Calculated properties

Compound  Symmetry  Case  lab value  Method  Remark  Result
monoclinic InGa5Te3Se3  Cm  -2% strain applied along the [010] axis  -  r2SCAN+D3(BJ)  -  lattice constant a 17.36 Å; lattice constant b 3.887 Å; lattice constant c 10.36 Å; density 5.301 g/cm³; mean distance to the nearest neighbour 2.510 Å; shortest distance from In to its first shell of neighbours 2.606 Å
tetragonal Cu2ScAlSe4  I-42m  -  -  DFT (r2SCAN)  -  lattice constant a 5.760 Å; lattice constant c 11.02 Å; density 4.679 g/cm³; mean distance to the nearest neighbour 2.430 Å; shortest distance from Sc to its first shell of neighbours 2.587 Å; longest distance from Sc to its first shell of neighbours 2.587 Å
monoclinic ordered Al2Se1.5S1.5  Cm  +0.5% strain applied along the [001] axis  -  r2SCAN+D3(BJ)  -  lattice constant a 19.32 Å; lattice constant b 3.649 Å; lattice constant c 6.337 Å; density 3.455 g/cm³; mean distance to the nearest neighbour 2.321 Å; shortest distance from S to its first shell of neighbours 2.201 Å
InAlPAs  P3m1  -3% uniaxial strain along [1-100]  -  DFT (r2SCAN)  -  lattice constant a 4.005 Å; lattice constant c 6.740 Å; density 4.304 g/cm³; mean distance to the nearest neighbour 2.423 Å; shortest distance from Al to its first shell of neighbours 2.364 Å; longest distance from Al to its first shell of neighbours 2.479 Å
tetragonal ordered Mg0.6Zn0.4Te  I-4m2  -  -  DFT (r2SCAN)  -  lattice constant a 4.460 Å; lattice constant c 31.84 Å; density 4.413 g/cm³; mean distance to the nearest neighbour 2.719 Å; shortest distance from Te to its first shell of neighbours 2.677 Å; longest distance from Te to its first shell of neighbours 2.785 Å
tetragonal La2Ru2GeSi  P4mm  -  -  DFT (r2SCAN)  -  lattice constant a 4.291 Å; lattice constant c 7.134 Å; density 7.341 g/cm³; mean distance to the nearest neighbour 2.662 Å; shortest distance from Ge to its first shell of neighbours 2.512 Å; longest distance from Ge to its first shell of neighbours 2.512 Å
Mg4TeSe3  Pm-3m  -1% biaxial strain in the (111) plane  -  hybrid DFT (HSE06)  -  lattice constant a 5.571 Å; density 4.435 g/cm³; mean distance to the nearest neighbour 2.785 Å; shortest distance from Mg to its first shell of neighbours 2.785 Å; longest distance from Mg to its first shell of neighbours 2.785 Å; strain normal to the (111) plane 0.580 %
monoclinic AlNbO4  C2/m  -  a = 12.156, b = 3.735, c = 6.489 Å (X-ray powder diffraction, on the paper's own axes)  DFT (r2SCAN)  -  lattice constant a 12.13 Å; lattice constant b 3.764 Å; lattice constant c 6.481 Å; density 4.334 g/cm³; mean distance to the nearest neighbour 1.858 Å; β of the conventional cell 107.8 °
rhombohedral In3Al5P6Sb2  R3m  -  -  DFT (r2SCAN)  -  lattice constant a 4.091 Å; lattice constant c 81.03 Å; density 3.855 g/cm³; mean distance to the nearest neighbour 2.469 Å
rhombohedral CsK2RhCl6  R-3  pressurized to 6 GPa  -  hybrid DFT (HSE06)  -  lattice constant a 6.488 Å; lattice constant c 20.59 Å; density 3.497 g/cm³; mean distance to the nearest neighbour 2.511 Å; mean distance from the K site to its 6 nearest neighbours 2.910 Å
YZr2N3  I4/mmm  -  -  DFT (r2SCAN)  -  lattice constant a 3.311 Å; lattice constant c 14.01 Å; density 6.774 g/cm³; mean distance to the nearest neighbour 2.284 Å; shortest distance from Y to its first shell of neighbours 2.341 Å; longest distance from Y to its first shell of neighbours 2.398 Å
tetragonal MgRhCu2  P4/mmm  -  -  DFT (r2SCAN)  -  lattice constant a 3.700 Å; lattice constant c 3.865 Å; density 7.981 g/cm³; mean distance to the nearest neighbour 2.616 Å; mean distance from Rh to its 12 nearest neighbours 2.656 Å
La3CuSnSe7  P63  -  a = 10.721, c = 6.277 Å (hexagonal), density = 6.1208 g/cm³ (hexagonal, calculated from X-ray cell)  hybrid DFT (HSE06)  -  lattice constant a 10.77 Å; lattice constant c 6.326 Å; density 6.018 g/cm³; mean distance to the nearest neighbour 2.589 Å
orthorhombic FeF4  Cmmm  +0.75% strain applied along the [100] axis  -  r2SCAN+rVV10  not the ground state; doubtful: two programs disagree under rVV10  lattice constant a 5.928 Å; lattice constant b 6.774 Å; mean transverse strain 1.282 %
tetragonal RuNiGe2  P4/mmm  -  -  DFT (r2SCAN)  -  lattice constant a 3.019 Å; lattice constant c 5.750 Å; density 9.662 g/cm³; mean distance to the nearest neighbour 2.556 Å
monoclinic Y4In3GaSe2  Pm  +0.8% strain applied along the [010] axis  -  DFT (r2SCAN)  -  lattice constant a 7.516 Å; lattice constant b 4.374 Å; lattice constant c 8.047 Å; density 6.122 g/cm³; mean distance to the nearest neighbour 2.833 Å; shortest distance from In to its first shell of neighbours 2.607 Å
hexagonal Ni6Ge2Si  P-62m  ε_biax = +2% in the (0001) plane  -  DFT-PBEsol  -  lattice constant a 6.497 Å; lattice constant c 2.780 Å; density 8.586 g/cm³; mean distance to the nearest neighbour 2.346 Å; shortest distance from Ni to its first shell of neighbours 2.299 Å; longest distance from Ni to its first shell of neighbours 2.780 Å
YClBr2  C2/m  +1.5% biaxial strain in the (001) plane  -  HSE06+D3  -  lattice constant a 7.263 Å; lattice constant b 12.23 Å; lattice constant c 6.915 Å; density 3.263 g/cm³; mean distance to the nearest neighbour 2.725 Å; shortest distance from Y to its first shell of neighbours 2.647 Å
tetragonal Hf8Rh2AgAu  I4/mmm  ε_biax = -3% in the (110) plane  -  DFT (r2SCAN)  -  lattice constant a 4.577 Å; lattice constant c 21.72 Å; density 14.17 g/cm³; mean distance to the nearest neighbour 2.868 Å; shortest distance from Ag to its first shell of neighbours 2.938 Å; longest distance from Ag to its first shell of neighbours 3.333 Å
tetragonal ordered Sn0.5Ge0.25Si0.25  P-4m2  ε_biax = -1.5% in the (001) plane  -  DFT (r2SCAN)  -  lattice constant a 4.229 Å; lattice constant c 6.135 Å; density 5.116 g/cm³; mean distance to the nearest neighbour 2.605 Å; shortest distance from Sn to its first shell of neighbours 2.597 Å; longest distance from Sn to its first shell of neighbours 2.628 Å
SiCl4  I-43m  -  -  HSE06+D3  doubtful: two programs disagree under rev-vdW-DF2  lattice constant a 7.155 Å
GaAl5P6  P-4m2  at 3 GPa  -  DFT (r2SCAN)  -  lattice constant a 3.830 Å; lattice constant c 16.22 Å; density 2.726 g/cm³; mean distance to the nearest neighbour 2.343 Å; shortest distance from Al to its first shell of neighbours 2.341 Å; longest distance from Al to its first shell of neighbours 2.345 Å
trigonal Ti2AgAl3  P3m1  -  -  DFT (r2SCAN)  -  lattice constant a 2.923 Å; lattice constant c 13.52 Å; density 4.723 g/cm³; mean distance to the nearest neighbour 2.797 Å
tetragonal Ca2PtNiN  P4/mmm  -  -  DFT (r2SCAN)  -  lattice constant a 4.964 Å; lattice constant c 3.508 Å; density 6.684 g/cm³; mean distance to the nearest neighbour 2.302 Å; mean distance from Ni to its 2 nearest neighbours 1.754 Å